How well do first-principles methods describe NbZn2 Laves phase?

### Volume
| source | value | notes |
|---|---|---|
| experiment | 15.02 Å³/atom | diffraction |
| DFT (r2SCAN) | 14.74 Å³/atom | calculated |